Computed values

BaV2O6·H2O (space group P212121) by r2SCAN+D4 => elastic constant C33 32.5 GPa, elastic constant C44 17.7 GPa, elastic constant C66 27.8 GPa
Heusler Cu2MnIn by rVV10 => magnetic moment 0.91 μB per atom; vs observed: saturation moment per atom = 1 μB
spinel CuRh2S4 by GGA-PBEsol => magnetic moment 0.00 μB per atom
AlN (aluminum nitride) by PBE0 => lattice constant a 3.105 Å, lattice constant c 4.967 Å; vs observed: a = 3.111, c = 4.979 Å (wurtzite)
nichromite (nickel chromite) by r2SCAN+D4 => volume 10.2 Å³ per atom; vs observed: volume = 10.24 Å³/atom (302 K, diffraction)
YCl3 (yttrium chloride) (space group C2/m) by SCAN => lattice constant a 6.920 Å, lattice constant b 11.913 Å, lattice constant c 6.502 Å, cell angle β 110.16 degrees; vs observed: a = 6.92, b = 11.94, c = 6.44 Å (diffraction, on the paper's own axes)
antifluorite sodium sulphide (space group Fm-3m) by revPBE+D3 => elastic constant C33 56.2 GPa, elastic constant C44 18.9 GPa, elastic constant C66 18.9 GPa; vs observed: C44 = 21.3 GPa (antifluorite)
KSi2P3 (space group C2/c) by HSE => lattice constant a 10.168 Å, lattice constant b 10.167 Å, lattice constant c 21.239 Å, cell angle β 96.88 degrees